First-principles data

AuCu₃ [R3̄m], (112̄0) face, 6.7-Å-thick slab by PBE -> computed band gap 0.00 eV [experimental value: bulk AuCu3 (phase not stated): band gap 0 eV (metallic, no gap)]
Hf₃ZrS₅Se₃ [Pm] by HSE06@PBE -> computed band gap 1.46 eV
B₂PSb [P4̄m2] by HSE06@PBE -> computed band gap 1.19 eV
CsKRb₂I₂Br₂ [I4̄m2] by PBE0@PBE -> computed band gap 5.52 eV
cubic perovskite CsSnCl₃ by PBEsol+D3(BJ) -> computed band gap 0.53 eV [experimental value: band gap 2.83 eV (cubic perovskite, powder, 300 K, UV-visible diffuse reflectance)]
tetragonal ZrO₂, (100) face, 5.4-Å-thick slab by HSE06@PBE -> computed band gap 4.39 eV [experimental value: bulk ZrO2 (tetragonal, P42/nmc): band gap 5.8 eV]
Pt₂Ni₃, slab model of the (100) surface, roughly 8 Å in thickness, corresponding to a {211} face of the cubic parent by PBE -> computed band gap 0.00 eV
InGaNSb [P3m1], (112̄0) face, 7.8-Å-thick slab by PBEsol -> computed band gap 0.19 eV
Ag, slab model of the (0001) surface, ~7 Å thick, outermost Ag replaced by In by WC+SOC -> computed band gap 0.00 eV
ordered Mg₀.₅Cd₀.₅Se [R3m], (112̄0) face, 4.3-Å-thick slab by HSE06@PBE -> computed band gap 3.32 eV
zinc blende Si₀.₅Ge₀.₅ [F4̄3m], (110) face, slab thickness 15.9 Å, H-passivated by PBE0@PBE -> computed band gap 2.17 eV [experimental value: Si0.5Ge0.5 (alloy, amorphous): optical gap 1.45 eV (film, hydrogenated a-Si,Ge:H, about 50 at.% Ge, glow discharge, Tauc plot)]
Sc2InGaO6 [P-3m1], (10-10) surface, 8.7 Å film by HSE06 -> computed band gap 3.45 eV